Computed values

Compound	Symmetry	Case	Method	Remark	Result	measured
orthorhombic lead monoxide	Pnma	-	DD-r2SCANH+SOC	-	calculated direct gap Eg,dir 2.991 eV	PbO (P4/nmm): smallest direct gap 2.84 eV (300 K, optical absorption)
tetragonal Ge1 Mg2 N4 Si1	I-4	-	DD-r2SCANH	-	calculated direct gap Eg,dir 5.763 eV	-
SeOF2	Pca21	at 2 GPa	evGW@r2SCAN	-	calculated direct gap Eg,dir 7.312 eV	-
orthorhombic As2 B5 Sb3	Imm2	-	HSE06	-	calculated direct gap Eg,dir 1.368 eV	-
PbCdBr2I2	C2/m	+3.38% shear strain between [010] and [001]	HISS	-	calculated direct gap Eg,dir 4.006 eV	-
wurtzite silicon carbide	-	-4.5% [0001] uniaxial strain, lateral dimensions fixed	DD-RSH-CAM	-	calculated direct gap Eg,dir 5.012 eV	unstrained SiC (3C, F-43m): smallest direct gap 6.0 eV (298 K)
rhombohedral Al2 Ga3 P2 Sb3	R3m	-	HSE06	-	calculated direct gap Eg,dir 0.852 eV; hole effective mass mh* harmonically averaged over directions 0.170 m_e	-
monoclinic Ca1 Cl4 K2	C2/m	biaxially strained by +2% in the (010) plane, cell otherwise fixed	LDA	-	calculated direct gap Eg,dir 4.885 eV	-
monoclinic Mg3 O4 Zn1	C2/m	-	DD-r2SCANH	-	calculated direct gap Eg,dir 7.314 eV	-
orthorhombic Sn1 Te5 Zn4	Imm2	-	HSE06	-	calculated direct gap Eg,dir 1.889 eV	-
rhombohedral Br2 Cs1 In1	R-3m	under biaxial strain of +0.75% in the (0001) plane	HSE06	-	calculated direct gap Eg,dir 3.740 eV; energy relative to the unstrained structure 0.219 meV per atom; average in-plane normal stress (+ tensile, − compressive) 0.109 GPa	-
Ag4TeS7	P1	+3.6% biaxial strain in the (001) plane	HSE06	-	calculated direct gap Eg,dir 2.355 eV	-
monoclinic Ca1 Cd2 Cs2 S4	C2/m	-	BEEF-vdW	-	calculated direct gap Eg,dir 1.953 eV	-
rhombohedral Cd5 Se1 Te4	R3m	biaxially strained by -3% in the (0001) plane, cell otherwise fixed	r2SCAN0	-	calculated direct gap Eg,dir 2.171 eV; energy relative to the unstrained structure 20.73 meV per atom; average in-plane normal stress (+ tensile, − compressive) -3.516 GPa	unstrained Cd5 Se1 Te4 (alloy, F-43m): band gap 1.43 eV (photoluminescence)
tetragonal As2 In5 P3	I-4m2	-	PBE0	-	calculated direct gap Eg,dir 1.355 eV	As2 In5 P3 (alloy, F-43m): band gap 0.93 eV (film, 4 K, photoluminescence)
AgAlO2	P63/mmc	-1% biaxial strain in the (0001) plane	r2SCAN0	-	calculated direct gap Eg,dir 5.190 eV	-
rhombohedral Al1 As3 In3 Sb1	R3m	-	PBEsol+SOC	doubtful: the gap is so narrow that the bands may be crossed or inverted	calculated direct gap Eg,dir 0.023 eV	-
tetragonal Ba1 Cs1 Sb1	P4/nmm	-	r2SCAN	-	calculated direct gap Eg,dir 1.443 eV	-
tetragonal O4 Pt1 Zr1	I41md	-	HSE06	-	calculated direct gap Eg,dir 2.768 eV	-
TiTeSe2S2	P-1	+1.2% biaxial strain in the (100) plane	HSE06+D3(BJ)	-	calculated direct gap Eg,dir 0.375 eV; energy relative to the unstrained structure 2.024 meV per atom; average in-plane normal stress (+ tensile, − compressive) 1.169 GPa	-
In3AlSb4	Pmm2	-	GW (G0W0 from HSE06)	-	calculated direct gap Eg,dir 0.907 eV	-
orthorhombic Al2 As2 Ga1 Sb1	Imm2	under biaxial strain of +3.6% in the (010) plane	ωB97X	-	calculated direct gap Eg,dir 5.295 eV	-
TlSe-type InGaTe2	-	biaxially strained by +2% in the (110) plane, cell otherwise fixed	rev-vdW-DF2	doubtful: the gap is so narrow that the bands may be crossed or inverted	calculated direct gap Eg,dir 0.054 eV	-
MgCuP	P63mc	-	PBE0	-	calculated direct gap Eg,dir 1.888 eV	-